Calculated properties

* Sr2CdSeO6 (space group Fm-3m, no. 225): r²SCAN theoretical minimum direct band gap 0.969 eV
* PSF3 (space group Pmn21, no. 31), at 8 GPa: rev-vdW-DF2 direction-averaged hole mass m_h (harmonic mean) 1.384 mₑ
* ordered Si0.25Ge0.75 (space group P3m1, no. 156): GGA-PBEsol cell volume per atom 22.2 Å³/atom
* C20H8S2 (space group P21/c, no. 14), at 4.5 GPa: PET-OMAD-S+D3(BJ) (machine-learned potential) cell volume per atom 8.5 Å³/atom; vs observed: C20H8S2 (P21/c) at ambient pressure: volume = 10.75 Å³/atom (173 K, diffraction)
* ordered Ge0.5Si3.5C (space group Imm2, no. 44), +0.75% shear deformation between [010] and [001]: r²SCAN+SOC theoretical energy gap 0.00 eV
* Ni2SiS4 (space group Fd-3m, no. 227): GGA-PBEsol cell volume per atom 15.4 Å³/atom
* Au2ZnGa3 (space group Pn-3m): HSE06 K_0 89 GPa
* C2BrNO (space group P-1, no. 2), cell parameters taken from C2ClNO: MGGAC (remark: doubtful) direction-averaged hole mass m_h (harmonic mean) 3.172 mₑ
* Ga3Al2P4Sb (space group Imm2), +4.5% biaxial strain in the (001) plane, other dimensions held: MN15 theoretical minimum direct band gap 2.647 eV
* Sr2Zn4GeSi3 (space group P-4m2): r²SCAN mean density of states in a window of roughly ±0.2 eV centred on E_F 0.187 states/eV per atom
* SnAs4Se7 (space group P-3m1, no. 164), +2.4% strain along the [11-20] axis, no transverse cell relaxation: rev-vdW-DF2 (remark: doubtful: the gap is so narrow that the bands may be crossed or inverted) theoretical minimum direct band gap 0.096 eV
* NbAs (space group I41md), -1.5% uniaxial strain along [110]: BEEF-vdW elastic strain energy 3.922 meV atom⁻¹, applied uniaxial stress (σ > 0 for tension) -4.778 GPa
* Cd3MgS2Se2 (space group Cmmm), +0.5% uniaxial strain along [010]: r²SCAN a-axis length 7.837 Å, lattice constant b 11.08 Å, c-axis lattice parameter 3.906 Å, ρ_calc 5.714 g/cm3, mean distance to the closest neighbouring atom 2.740 Å, shortest Mg–X distance (X in the first shell) 2.697 Å
* MgLi2SiS4 (space group C2): PET-MAD-S 1.6 (machine-learned potential) configurational energy (I-42m ordering taken as zero) -8.955 meV atom⁻¹
* Cu2CdSiS4 (space group Pmn21, no. 31): GGA-PBEsol 50th-percentile optical transition energy 5.111 eV
* KSrAs (space group P4/nmm, no. 129): r²SCAN cell volume per atom 38.2 Å³/atom
* CdSnO3 (space group R-3c, no. 167), -2% biaxial strain parallel to (0001): HSE06 theoretical minimum direct band gap 2.656 eV, 50th-percentile optical transition energy 10.32 eV; vs observed: unstrained CdSnO3 (Pnma): optical gap = 3.0 eV (at an unstated temperature)
* ZnAu2Ga (space group P63/mmc): r²SCAN ρ_calc 12.60 g/cm3, mean distance to the closest neighbouring atom 2.675 Å, a-axis length 4.320 Å, c-axis lattice parameter 8.629 Å, mean Zn-site bond distance (CN = 8) 2.868 Å
* RuIrNi2Al4 (space group Pmm2, no. 25): PET-OMat-S (machine-learned potential) lowest Γ-point phonon frequency excluding acoustic modes (imaginary reported as negative) 101.4 cm⁻¹
* 1T-HfSe2 (space group P-3m1, no. 164): r²SCANh theoretical energy gap 1.30 eV; vs observed: band gap = 1.13 eV (CdI2 type, indirect, optical absorption)
* GaPO4 (space group I41/a), at 6 GPa: HSE06 theoretical energy gap 5.88 eV; vs observed: GaPO4 (P3121) at ambient pressure: band gap = 7.1 eV
* CuAuAgSn2 (space group P3m1): HSE06 theoretical energy gap 0.00 eV
* ordered TiW0.5Mo0.5Co4 (space group P3m1, no. 156): r²SCAN (remark: doubtful) mean density of states in a window of roughly ±0.4 eV centred on E_F 1.091 states/eV per atom, spin polarization around the Fermi energy -35.25 %, VRH shear modulus G 78.64 GPa, Young's modulus E in the Hill approximation 209.5 GPa, elastic stiffness coefficient c11 333.1 GPa, elastic stiffness coefficient c12 156.2 GPa
* Hf3Ru4Zn (space group R-3m, no. 166): HSE06 cell volume per atom 15.9 Å³/atom